- germanium dioxide (space group P4_2/mnm), at the lattice parameters of TiO2: PBE c33 385.9 GPa, c44 97.89 GPa, Hill-averaged Poisson ratio 0.169, longitudinal sound velocity vl (polycrystalline) 6.576 km s⁻¹, polycrystalline transverse sound velocity 4.150 km s⁻¹, Debye temperature from elastic constants 617.4 K [measured: unstrained GeO2 (P42/mnm): C33 = 599.4 GPa (single crystal, ultrasonics); unstrained GeO2 (rutile structure, P42/mnm): C44 = 161.5 GPa (298 K); unstrained GeO2 (rutile, P42/mnm): Poisson's ratio = 0.256 (293 K, Hill average of single-crystal elastic constants, ultrasonic pulse), longitudinal speed of sound = 8.56 km/s (293 K, Hill average of single-crystal elastic constants, ultrasonic pulse), transverse speed of sound = 4.902 km/s (293 K, Hill average of single-crystal elastic constants, ultrasonic pulse); unstrained GeO2 (tetragonal, P42/mnm): Debye temperature = 870 K]
- Ga2NP (space group P-4m2): r2SCAN c33 165.3 GPa, c44 90.53 GPa, Hill-averaged Poisson ratio 0.257, HV (empirical estimate) 11.11 GPa, longitudinal sound velocity vl (polycrystalline) 6.719 km s⁻¹, polycrystalline transverse sound velocity 3.843 km s⁻¹